With GW (G₀W₀@PBE), we obtain for Al4N3P (space group P-6m2) a theoretical band gap of 0.78 eV.
With DFT (PBEsol), we obtain for AlB3P4 (space group P-43m) (+0.5% axial strain in the [111] direction) a theoretical band gap of 0.81 eV.
With rev-vdW-DF2, we obtain for PbSiCSn (space group Pmm2) (-2% axial strain in the [010] direction) a theoretical band gap of 0.00 eV.
Calculations on a free-standing 2D crystal of Y2C2IBr (uniaxially strained by +1% along a shortest lattice vector) with DFT (PBE) yield a theoretical band gap of 0.00 eV.
Calculations on Cd2SeS (space group P4/mmm) with vdW-DF yield a theoretical band gap of 0.00 eV.
Calculations on ScGa3Al2N6 (space group P3m1) (at 8 GPa) with HSE03 yield a theoretical band gap of 3.74 eV.
With HSE06@PBE, we obtain for InAlP2 (space group P3m1) (+3% axial strain in the [1-100] direction) a theoretical band gap of 1.61 eV. Measurements on Al0.5In0.5P (alloy, F-43m) find a smallest direct gap of 2.69 eV (film, 5 K).
Calculations on TiTa (space group P-3m1) with DFT (r2SCAN) yield a theoretical band gap of 0.00 eV.
Calculations on BaSrZr2O6 (space group R3m) with r2SCAN0 yield a theoretical band gap of 6.03 eV.
With DFT (PBE), we obtain for GaAl4Sb5 (space group Imm2) a theoretical band gap of 1.07 eV. Measurements on Al0.8Ga0.2Sb (alloy, F-43m) find a band gap of 1.49 eV (300 K, cast ingot, p-type 8.6e17 to 2.8e18 cm-3, optical).
With AM05, we obtain for W5Ge3Si7 (space group Fmm2) (+2% [100] uniaxial strain, lateral dimensions fixed) a theoretical band gap of 0.00 eV.
With DFT (PBEsol), we obtain for Ga6AlP2As5 (space group R3m) (+1% uniaxial strain along [0001]) a theoretical band gap of 0.70 eV.